First-principles data

GGA-PBEsol run on NbSiAs in P4/nmm, tetragonal, (001) plane strained biaxially by -2% (remark: doubtful) finished: electrical resistivity at 300 K = 31 μΩ·cm [measured: unstrained NbSiAs (P4/nmm): resistivity = 410 μΩ cm (300 K)]
r²SCAN run on Rh3Ti in Pm-3m, cubic finished: λ_ep = 0.421, mean free path of electrons at 300 K = 7.053 nm
GW (G₀W₀@LDA) run on KF in Fm-3m, -1% biaxial strain in the (001) plane finished: calculated minimum vertical band gap = 10.25 eV [measured: unstrained KF (NaCl structure, Fm-3m): band gap = 11.0 eV (approximate value)]
GGA-PBEsol run on ZrTaC2 in P4/mmm, 1 + 1 superlattice (remark: doubtful) finished: ab-plane electron-phonon resistivity at 300 K = 18.24 μΩ·cm
GGA-PBEsol run on AgTa2 in P-3m1, trigonal, cell parameters taken from Mo2Ag finished: density of states within about 0.2 eV of the Fermi energy = 0.944 states/eV per atom, mean magnitude of the group velocity on the Fermi surface = 3.701 10⁵ m/s, intraband plasma frequency ω_p (isotropic average) = 6.212 eV, intraband plasma energy for polarisation parallel to the basal plane = 5.047 eV, ħω_p,c = 8.052 eV, mean ρ_0 × λ over crystal directions = 7.455 10⁻¹⁶ Ω m²
GGA-PBE run on GaB2P3 in P3m1 finished: formation energy from the elements = -0.2 eV per atom
GGA-PBEsol run on silicon carbide in P3m1, trigonal, [1-100] axis strained uniaxially by -2% finished: average volume per atom = 11 A^3/atom [measured: unstrained SiC (24-layer polytype, R3m): volume = 10.37 Å³/atom (diffraction)]
GW (G₀W₀@LDA) run on GaYN2 in P-4m2, tetragonal, at a pressure of 7.5 GPa finished: calculated minimum vertical band gap = 2.871 eV